Simulation summary

TiTaC (R3m) / DFT-PBEsol / volume 13.2 Å³/atom
LaB₆ (Pm3̄m), uniaxial [001] strain of +2% / DFT-PBEsol / volume 10.2 Å³/atom; vs experiment: unstrained LaB6 (Pm-3m): volume 10.26 Å³/atom (diffraction)
pyrite-type RuS2 (Pa-3) / PET-OMAD-S (machine-learned potential) / volume 14.5 Å³/atom; vs experiment: volume 14.72 Å³/atom (diffraction)
Sr₄S₃O (Pm3̄m) / DFT-PBEsol / volume 24.7 Å³/atom